Calculated properties

Within PBE0@PBE, wurtzite zinc oxide (space group P63mc) (-2% uniaxial strain along [0001]) is found to have a computed VBM–CBM gap of 3.22 eV. Experiment gives unstrained ZnO (P63mc) a band gap of 3.37 eV (300 K).
Within GGA-PBE, α-ruthenium tetraphosphide is found to have a computed VBM–CBM gap of 0.74 eV. As measured, it has a band gap of 0.38 eV (r, CdP4 type, powder, 300 to 500 K, thermal gap, twice the resistivity activation energy, resistivity vs temperature).
Within HSEsol, Sc2CS (space group P3m1) (-2.25% biaxial strain in the (0001) plane) is found to have a computed VBM–CBM gap of 1.91 eV.
Within HSE06@PBE, a two-dimensional structure of AgInI2 (+1.6% uniaxial strain along a shortest lattice vector, other dimensions held) is found to have a computed VBM–CBM gap of 2.80 eV.
GeSi4C4Sn (space group P3m1) (-1.6% biaxial strain in the (11-20) plane) was studied in GGA-PBE, where its computed VBM–CBM gap equals 0.00 eV.
Within GLLB-SC, gray selenium (+2% uniaxial strain along [11-20], other dimensions held) is found to have a computed VBM–CBM gap of 1.57 eV. In the lab, unstrained Se (P3121) shows a band gap of 1.8 eV (0 K).
Within GW (G₀W₀@LDA), Ga2AlP3 (space group P3m1) (+1% biaxial strain in the (11-20) plane) is found to have a computed VBM–CBM gap of 2.20 eV.
Ti3SnO8 (space group C2/m) was studied in r2SCAN meta-GGA, where its computed VBM–CBM gap equals 2.13 eV.
Within PBE+U, LaTiNO2 (space group Pmma) (on the lattice of LaZrNO2) is found to have a computed VBM–CBM gap of 1.18 eV.
Within HSEsol, ScYAl2O6 (space group R32) (at 6 GPa) is found to have a computed VBM–CBM gap of 5.89 eV.
Within mBJ, InGa3Al2N6 (space group Cm) is found to have a computed VBM–CBM gap of 2.72 eV.
Within PBE0@PBE, C5SnN8 (space group I-4) (at 6 GPa) is found to have a computed VBM–CBM gap of 2.92 eV.
BaCa2Ti3O9 (space group Cmmm) (+1.5% biaxial strain in the (100) plane) was studied in GGA-PBEsol, where its computed VBM–CBM gap equals 1.73 eV.
Within GGA-PBEsol, MgSnSeTe (space group P4/mmm) is found to have a computed VBM–CBM gap of 0.00 eV.
Within HSE06 hybrid DFT, ordered Ge0.25Si0.75 (space group P3m1) (at 2 GPa) is found to have a computed VBM–CBM gap of 0.89 eV.
GaAl2N3 (space group I-4m2) was studied in GGA-PBEsol, where its computed VBM–CBM gap equals 3.14 eV. As measured, GaAl2N3 (alloy, P63mc) has a band gap of 4.87 eV (film, optical transmittance and reflectance).
4H-silicon carbide (space group P63mc) (-2.4% uniaxial strain along [0001], other dimensions held) was studied in r2SCAN meta-GGA, where its computed VBM–CBM gap equals 2.51 eV. In the lab, unstrained SiC (4H polytype, P63mc) shows a band gap of 3.26 eV.
Y2GeSiO7 (space group C2/m) was studied in optB88-vdW, where its computed VBM–CBM gap equals 4.51 eV.
Within GGA-PBEsol, a two-dimensional structure of VSnSe3S (+0.8% biaxial strain in its plane) is found to have a computed VBM–CBM gap of 0.00 eV.
Within HSE03, ordered Mg0.5Zn0.5O (space group P3m1) is found to have a computed VBM–CBM gap of 3.08 eV. Measurements on Mg0.5Zn0.5O (alloy) find a band gap of 4.5 eV (film, metastable solid solution).
wurtzite aluminum nitride (+1.6% biaxial strain in the (10-10) plane, other dimensions held) was studied in DFT-LDA, where its computed VBM–CBM gap equals 4.25 eV. Experimentally, unstrained AlN (wurtzite, P63mc) has a band gap of 6.02 eV (298 K).
Within GGA-PBEsol, Sr2NbTiO6 (space group P4/mmm) (+3% biaxial strain in the (110) plane, other dimensions held) is found to have a computed VBM–CBM gap of 0.00 eV.
Within WC, ScCu3In2O6 (space group C2/m) (-0.8% biaxial strain in the (001) plane) is found to have a computed VBM–CBM gap of 1.10 eV.
Ta2AsP (space group Imm2) (-3% biaxial strain in the (001) plane, other dimensions held) was studied in GGA-PBE, where its computed VBM–CBM gap equals 0.00 eV.
Within revTPSS, TaSSe (space group P-6m2) is found to have a computed VBM–CBM gap of 0.00 eV. Measurements on TaSSe (phase not stated) find a band gap of 0 eV (a metal, no gap).
SbB3N4 (space group Pmm2) was studied in r²SCAN+D3(BJ), where its computed VBM–CBM gap equals 0.00 eV.
YScIn2N4 (space group Fmmm) (+1.5% uniaxial strain along [010]) was studied in GGA-PBE, where its computed VBM–CBM gap equals 1.09 eV.
Within GGA-PBE, IrCoSi2 (space group Pmn21) is found to have a computed VBM–CBM gap of 0.00 eV.
Within GGA-PBEsol, tetragonal lead titanate (+1% biaxial strain in the (110) plane) is found to have a computed VBM–CBM gap of 1.66 eV.
Within LDA (VWN), LiGaBr4 (lithium tetrabromogallate) (space group Cmmm) (on the lattice of LiAlBr4) is found to have a computed VBM–CBM gap of 1.03 eV.
Within r²SCANh, O3-lithium cobalt oxide is found to have a computed VBM–CBM gap of 3.22 eV.
Within GW (G₀W₀@PBE), ScLuO3 (space group P3m1) (remark: doubtful: the result may have an error that comes from the set-up or the analysis) is found to have a computed VBM–CBM gap of 4.56 eV.